First-principles data

- Ag₂AuCo in #160: PBEsol magnetic moment per atom 0.4 μB per atom
- zinc-blende CdS in F-43m: r2SCAN mean κ_lat (T = 300 K) 15.93 W m-1 K-1, isotropic average of the lattice thermal conductivity tensor at 300 K in the absence of isotopic disorder 16.81 W m-1 K-1 [experiment: CdS (P63mc): thermal conductivity 20 W/(m K) (300 K, approximate)]
- Mg₃Se₇Zn₄ in #160: PET-OMat-S (machine-learned potential) average volume per atom 25 Å³/atom
- delafossite AgInO2 in R-3m, +2.4% uniaxial strain along [1-100]: HSE06 (remark: without LO-TO splitting) highest Γ-point phonon frequency 611 cm^-1 [experiment: unstrained AgInO2 (3-layer polytype, R-3m): highest zone-centre phonon 614 cm⁻¹ (powder, Raman)]
- AuCo₂Si₂ in #127: MACE-MPA-0 (machine-learned potential) modulus of rigidity (Hill average) 24.90 GPa, E_VRH 71.67 GPa, elastic stiffness c11 223.8 GPa, elastic stiffness c12 217.2 GPa, elastic stiffness c13 129.7 GPa, elastic stiffness c33 364.2 GPa
- Ge₂O₈TaY in #119: r2SCAN theoretical density 6.336 g/cm³, mean NN distance 1.815 angstrom, a-axis lattice constant 6.770 angstrom, unit-cell edge length c 6.211 angstrom, average distance from the Y site to its 8 nearest neighbors 2.307 angstrom
- HfTiNbN3 in I4mm, at 3 GPa: OFR2 density of states within about 0.2 eV of the Fermi energy 0.335 states/eV per atom
- RbPN2 in Fd-3m: PBEsol calculated minimum direct band gap 2.793 eV